Fe2Co3Ni3 in P4mm, No. 99 by GGA-PBEsol => DOS near EF (about ±0.2 eV) 0.812 states/eV per atom, spin polarisation in the vicinity of the Fermi level -52.84 %, max. atomic spin moment ms 2.690 Bohr magnetons
Zn7S4Se3 in R3m, R3m order with 29% unlike pairs by r2SCAN+D4 (remark: doubtful: it includes the strain energy of another functional's geometry) => energy relative to the R3m ordering with 14% unlike pairs 0.059 meV per atom
WMo3S8 in Pmm2, No. 25 by GGA-PBEsol => theoretical lowest direct band-gap energy E_dir 1.517 eV
Y2TaNbO8 in C2, No. 5, +1.2% uniaxial strain along [100] by GGA-PBEsol => average volume per atom 12.1 Å³ per atom
BaGeF4 in P4/nmm, No. 129 by HSE06@PBE => theoretical lowest direct band-gap energy E_dir 5.156 eV
Pb2CGe in R3m by revPBE => DOS near EF (about ±0.2 eV) 0.278 states/eV per atom, average electron speed at the Fermi level 5.403 10⁵ m/s
CdO in Fm-3m, No. 225 by GGA-PBEsol => volumetric mass density 8.178 g/cm3, average nearest-neighbor distance 2.354 Å, lattice constant a 4.707 Å, average Cd-site bond length (6 nearest neighbors) 2.354 Å; vs measured: density 8.11 g/cm³ (crystalline), a = 4.7 Å
Ca2Bi2O5 in P21/c by GGA-PBE => average volume per atom 16.7 Å³ per atom
rock-salt HoBi, +3% shear strain between [110] and [001] by GGA-PBEsol (remark: doubtful) => DOS near EF (about ±0.2 eV) 1.898 states/eV per atom, average electron speed at the Fermi level 1.413 10⁵ m/s, spin polarisation in the vicinity of the Fermi level -79.30 %, strain energy per atom -10.40 meV per atom
EuZnSe2 in R-3m, No. 166 by MACE-MPA-0 (machine-learned potential) => single-crystal elastic constant C11 67.33 GPa, single-crystal elastic constant C12 52.21 GPa, single-crystal elastic constant C13 39.44 GPa, single-crystal elastic constant C33 94.00 GPa, single-crystal elastic constant C44 15.76 GPa
Sn2GeSeTe2 in P-3m1, No. 164 by SCAN => E_f -0.20 eV/atom
cubic ZrN by GGA-PBE => average volume per atom 12.1 Å³ per atom; vs measured: volume 11.99 Å³/atom (diffraction)
ilmenite-type MgSnO3 in R-3, No. 148 by r2SCAN+D3(BJ) => average volume per atom 11.2 Å³ per atom
ZrTi2Zn2Sn2 in Fmmm, No. 69, -3% biaxial strain in the (010) plane, other dimensions held by GGA-PBE (remark: doubtful: the average over energy may be far from the value at the Fermi level itself, and can even change the other way) => DOS near EF (about ±0.2 eV) 0.696 states/eV per atom
CoCrS2Br2, 2D form, +1% biaxial strain in its plane by GGA-PBEsol => theoretical band-gap energy 0.00 eV
Ir2NiSi6 in I4/mmm, No. 139 by GGA-PBEsol => average volume per atom 14.5 Å³ per atom